## SrCa2GaN (P4/mmm)
r2SCAN+rVV10 results
remark: metallic, and in good metals electrons carry most of the heat
K/μ: 1.42
longitudinal sound velocity: 5.35 km s⁻¹
transverse sound velocity: 3.22 km s⁻¹
Debye velocity: 3.57 km s⁻¹
Debye temp.: 366 K
minimum lattice contribution to the thermal conductivity: 0.78 W/mK

## C8H10Cl2MnN4O2 (C2/c)
r2SCAN+rVV10 results
K/μ: 3.19
longitudinal sound velocity: 3.63 km s⁻¹
transverse sound velocity: 1.71 km s⁻¹
Debye velocity: 1.92 km s⁻¹
Debye temp.: 260 K
minimum lattice contribution to the thermal conductivity: 0.81 W/mK

## V6AuAl (Pm-3)
r²SCAN results
remark: metallic, and in good metals electrons carry most of the heat
K/μ: 1.83
longitudinal sound velocity: 5.63 km s⁻¹
transverse sound velocity: 3.17 km s⁻¹
Debye velocity: 3.52 km s⁻¹
Debye temp.: 432 K
minimum lattice contribution to the thermal conductivity: 1.1 W/mK

## Sc4GeTe2Se (P2/m)
r²SCAN results
remark: metallic, and in good metals electrons carry most of the heat
K/μ: 1.54
longitudinal sound velocity: 5.12 km s⁻¹
transverse sound velocity: 3.02 km s⁻¹
Debye velocity: 3.34 km s⁻¹
Debye temp.: 350 K
minimum lattice contribution to the thermal conductivity: 0.77 W/mK

## SrCu2F8 (C2/m)
r2SCAN+rVV10 results
K/μ: 2.75
longitudinal sound velocity: 3.10 km s⁻¹
transverse sound velocity: 1.53 km s⁻¹
Debye velocity: 1.72 km s⁻¹
Debye temp.: 214 K
minimum lattice contribution to the thermal conductivity: 0.60 W/mK

## tantalum tetratelluride (P4/mcc)
r2SCAN+rVV10 results
remark: metallic, and in good metals electrons carry most of the heat
K/μ: 1.74
longitudinal sound velocity: 3.11 km s⁻¹
transverse sound velocity: 1.77 km s⁻¹
Debye velocity: 1.97 km s⁻¹
Debye temp.: 190 K
minimum lattice contribution to the thermal conductivity: 0.39 W/mK

## RuIn3 (P42/mnm)
r²SCAN results
K/μ: 1.76
longitudinal sound velocity: 4.49 km s⁻¹
transverse sound velocity: 2.55 km s⁻¹
Debye velocity: 2.84 km s⁻¹
Debye temp.: 299 K
minimum lattice contribution to the thermal conductivity: 0.67 W/mK
lab value: Debye temperature = 258 K (single crystal, calorimetric, specific heat)

## YPtCuSi2 (I-4m2)
r²SCAN results
remark: metallic, and in good metals electrons carry most of the heat
K/μ: 2.11
longitudinal sound velocity: 5.38 km s⁻¹
transverse sound velocity: 2.90 km s⁻¹
Debye velocity: 3.24 km s⁻¹
Debye temp.: 380 K
minimum lattice contribution to the thermal conductivity: 0.97 W/mK

## C18H30CoN8O10 (P-1)
r2SCAN+rVV10 results
K/μ: 2.66
longitudinal sound velocity: 4.17 km s⁻¹
transverse sound velocity: 2.09 km s⁻¹
Debye velocity: 2.34 km s⁻¹
Debye temp.: 340 K
minimum lattice contribution to the thermal conductivity: 1.1 W/mK

## ScTiFeSi2 (C2/m)
r²SCAN results
remark: metallic, and in good metals electrons carry most of the heat
K/μ: 1.34
longitudinal sound velocity: 7.38 km s⁻¹
transverse sound velocity: 4.51 km s⁻¹
Debye velocity: 4.98 km s⁻¹
Debye temp.: 600 K
minimum lattice contribution to the thermal conductivity: 1.5 W/mK

## Ba6NiZn (P-31c)
r²SCAN results
remark: metallic, and in good metals electrons carry most of the heat
K/μ: 1.78
longitudinal sound velocity: 2.27 km s⁻¹
transverse sound velocity: 1.28 km s⁻¹
Debye velocity: 1.43 km s⁻¹
Debye temp.: 114 K
minimum lattice contribution to the thermal conductivity: 0.19 W/mK

## Ba6Mg5In (Immm)
r²SCAN results
remark: metallic, and in good metals electrons carry most of the heat
K/μ: 1.53
longitudinal sound velocity: 3.06 km s⁻¹
transverse sound velocity: 1.81 km s⁻¹
Debye velocity: 2.01 km s⁻¹
Debye temp.: 173 K
minimum lattice contribution to the thermal conductivity: 0.31 W/mK